First-principles data

- LaSrO<sub>2</sub>Cl (Cmcm): r2SCAN+rVV10 V/N 21.2 Å3/atom
- β-B2O3 (Cmc21): HSE06 V/N 7.4 Å3/atom [measured: B2O3 (P3121): volume 9.05 Å³/atom (diffraction)]